Calculated properties

Formula; Symmetry; System; Method; Calculated lowest direct bandgap [eV]; experimental value
rock-salt barium monoselenide; Fm-3m, no. 225; on the r2SCAN+rVV10 structure; DD-RSH-CAM with spin-orbit coupling; 3.50; smallest direct gap 3.66 eV (NaCl structure, 2 K, at X)
CaTaO2N; Pmc21; on the r2SCAN structure; G0W0 from r2SCAN, plus r2SCAN's shift by spin-orbit coupling; 2.93; CaTaO2N (Pnma): optical gap 2.48 eV (powder, 298 K, approximate absorption onset, UV-Vis reflectance)
Cs3Bi2Br9; P-3m1; on the r2SCAN+rVV10 structure; PBE0; 3.80; optical gap 2.84 eV (spectroscopic ellipsometry)
beta-GeS2; P21/c; -; HSEsol; 3.46; -
tetragonal sodium tetrathiophosphate; -; -; PBE+D3; 2.12; band gap 4.05 eV (powder, UV-vis diffuse reflectance)
YbB₆ (ytterbium hexaboride); Pm-3m, no. 221; -; PBE0; 0.51; band gap 0.32 eV (cubic hexaboride (CsCl-type arrangement), single crystal, 30 K, ARPES with K-dosing and non-parabolic dispersion fits)
Ba3MgTa2O9; P-3m1; -; revPBE; 3.58; -
vacancy-ordered double perovskite rubidium hexabromostannate(IV); Fm-3m, no. 225; -; DFT-HSE06; 2.56; -